DFT results

At the PBEsol level, a (11-20)-oriented rhombohedral InBNP surface (R3m) (6.8 Å slab) shows a CBM depth below vacuum of 4.3 eV. According to HSE06, a sheet of Pb3GeI8 has a CBM depth below vacuum of 3.6 eV. According to r2SCAN, a (001)-oriented rutile MgF2 surface (10.7 Å slab) has a CBM depth below vacuum of 1.3 eV. At the rVV10 level, a sheet of Bi3SbTe6 (Cm) (1 layer) shows a CBM depth below vacuum of 4.4 eV. According to PBE, the (110) surface of CuAlTe2 (I-42d) (8.6 Å film) has a CBM depth below vacuum of 4.0 eV. According to PBE+D4, a (11-20)-oriented trigonal Mg2BaP2 surface (P-3m1) (11.0 Å slab) has a CBM depth below vacuum of 2.9 eV. According to PBE, a (11-20)-oriented trigonal SnSi3 surface (P3m1) (H-passivated thin film, t = 6.0 Å) has a CBM depth below vacuum of 3.0 eV. At the HSEsol level, a (101)-oriented tetragonal BaSrH4 surface (P4/mmm) (3.5 Å slab) shows a CBM depth below vacuum of 1.6 eV. According to PBE, a (001)-oriented α-Ge surface (H-passivated thin film, t = 10.1 Å) has a CBM depth below vacuum of 3.8 eV. According to r2SCAN, a (100)-oriented monoclinic Mg5Se2Te3 surface (C2/m) (4.6 Å slab) has a CBM depth below vacuum of 3.6 eV. According to r2SCAN, the (010) surface of InGa2As3 (Imm2) (18.7 Å film) has a CBM depth below vacuum of 4.4 eV. At the WC level, a (010)-oriented α-PbO2-type GeO2 surface (10.8 Å slab) shows a CBM depth below vacuum of 6.5 eV. According to PBE, a (11-20)-oriented wurtzite GaP surface (P63mc) (3.9 Å slab) has a CBM depth below vacuum of 3.8 eV. In experiments on GaP (F-43m), the electron affinity is 3.8 eV. At the PBEsol+D3(BJ) level, a (100)-oriented orthorhombic BiBaO2Cl surface (Cmcm) (11.6 Å slab) shows a CBM depth below vacuum of 4.1 eV. According to HSE06+D3(BJ), the (010) surface of LiAsSe2 (Cc) (5.4 Å film) has a CBM depth below vacuum of 4.1 eV. According to PBEsol, a (010)-oriented orthorhombic TiGeO4 surface (Cmmm) (9.6 Å slab) has a CBM depth below vacuum of 6.7 eV.